DFT results

| Formula | Symmetry | Case | experiment | Method | Remark | Result |
|---|---|---|---|---|---|---|
| Ta2CrC3 (tantalum chromium carbide) | C2/m, #12 | lattice parameters set to Ta2WC3 values | - | PBEsol | - | mean distance to the nearest neighbour 2.152 Å; mean distance from the Cr site to its 6 nearest neighbours 2.172 Å |
| Ge5C3 | P3m1, #156 | - | - | GFN1-xTB (tight binding) | without LO-TO splitting | highest zone-center phonon 917 cm-1 |
| ordered In0.5Ga0.5S | - | 2D sheet | - | HSE06@PBE | - | computed band gap 2.97 eV |
| triiron silicide | P63/mmc, #194 | - | Fe3Si (Fm-3m): net moment 1.2 μB/atom (roughly) | PBEsol | - | magnetic moment 1.16 μB/atom |
| TiSiC2 | P3m1, #156 | under biaxial strain of -1% in the (0001) plane | - | LDA | - | volume 11.3 Å³/atom |
| ordered In0.75Ga0.25P | P-43m, #215 | - | In0.75Ga0.25P (P63mc): band gap 1.6 eV (nanostructure, 10 K, photoluminescence assigned to band-to-band emission) | PBE | - | computed smallest direct gap 0.620 eV |
| Al3NPAs | P3m1, #156 | - | - | MACE-MPA-0 (machine-learned potential) | without LO-TO splitting | highest zone-center phonon 656 cm-1 |
| O1-nickel(IV) oxide | - | under biaxial strain of +1.5% in the (0001) plane | - | PBE+D3(BJ) | doubtful | lattice constant c 4.324 Å; strain normal to the (0001) plane -1.587 % |
| Li2TiMoO6 (lithium titanium molybdenum oxide) | R3, #146 | - | - | PBE | - | hole mass (harmonic mean over directions) 1.976 m_e |
| cadmium manganite | I41/a, #88 | lattice parameters set to MgMn2O4 values | - | PBEsol | - | computed band gap 0.00 eV |
| Pb3MgSnS5 (lead magnesium tin sulfide) | I4mm, #107 | at p = 2 GPa | - | PBEsol | - | lattice constant a 4.051 Å; lattice constant c 28.38 Å; density 6.596 g/cm³; mean distance to the nearest neighbour 2.688 Å; mean distance from the Mg site to its 6 nearest neighbours 2.744 Å |
| SnSi5C6 | P3m1 | - | - | GW (G0W0@PBEsol) | - | computed smallest direct gap 3.197 eV |
| cubic perovskite yttrium monoaluminate | Pm-3m, #221 | - | YAlO3 (perovskite, Pnma): formation enthalpy -1813.4 kJ/mol (298 K) | PBEsol | - | formation energy -3.34 eV/atom |
| CdZn2S3 (cadmium zinc sulfide) | P3m1, #156 | under biaxial strain of +1.2% in the (0001) plane | - | r²SCAN | - | computed smallest direct gap 1.809 eV |
| MgZn2O3 (magnesium zinc oxide) | P3m1, #156 | lattice parameters set to CdZn2O3 values | - | optB86b-vdW | - | hole mass (harmonic mean over directions) 0.753 m_e |
| PtNiGe | I-4m2 | -2.25% biaxial strain in the (001) plane | - | PBE | - | strain normal to the (001) plane 3.655 % |